Cu4 O1 S3 [I-42m, no. 121], under 5 GPa; hybrid DFT (HSE06); theoretical band gap: 0.00 eV
As1 Bi1 Fr4 P4 [Fmm2, no. 42]; PET-MAD-S 1.6 (machine-learned potential); cell volume per atom: 41.0 Å^3/atom
Br1 F2 K1 [P63/mmc, no. 194]; BLYP; me*: 1.19 m0
Cu1 Ta2 [I4/mmm, no. 139], in the unit cell of Ta2Pt; hybrid DFT (HSE06); near-Fermi-level density of states (DOS, window half-width ≈ 0.2 eV): 0.757 states/eV per atom; average Fermi velocity: 4.899 10⁵ m/s
Si2 Ti1 Zr1 [P21/m, no. 11]; PET-OMat-S (machine-learned potential); isotropic shear modulus μ (Hill approximation): 88.54 GPa; aggregate Young's modulus Y (VRH): 219.6 GPa; ν_VRH: 0.240; vL (polycrystal): 7.244 km s⁻¹; aggregate shear-wave velocity VS: 4.237 km s⁻¹; θD from elastic constants: 550.2 K
Ag2 Al1 In1 Sc2 [Pm, no. 6]; hybrid DFT (HSE06); near-Fermi-level density of states (DOS, window half-width ≈ 0.4 eV): 0.520 states/eV per atom; alloy formation enthalpy from the P-6m2 parent compounds ScAgIn and ScAgAl: 11.56 meV/atom
S1 Si1 Zr3 [Cmcm, no. 63]; DFT (r2SCAN); ΔEf: -1.20 eV/atom
Al1 Cu1 O2 [I-42d, no. 122]; DFT (r2SCAN); near-Fermi-level density of states (DOS, window half-width ≈ 0.2 eV): 0.430 states/eV per atom
Bi2 O6 Pd1 Sr1 [R3, no. 146]; SevenNet-l3i5 (machine-learned potential); ΔEf: -1.26 eV/atom
cubic KZnF3, +1.5% equibiaxial strain in (001); DFT-PBEsol; cell volume per atom: 13.5 Å^3/atom; vs measured: unstrained KZnF3 (Pm-3m): volume = 13.29 Å³/atom (diffraction)
Ga1 N2 Sc1 [P3m1, no. 156], -4.5% [1-100] uniaxial strain, lateral dimensions fixed; hybrid DFT (HSE06); theoretical min. direct gap: 3.682 eV; ΔE vs. the undeformed cell: 23.14 meV/atom; axial stress under uniaxial loading (tensile positive): -12.91 GPa
In1 La2 Sb1 Te6 [Cm, no. 8]; r2SCAN+D3(BJ); ΔEf: -0.96 eV/atom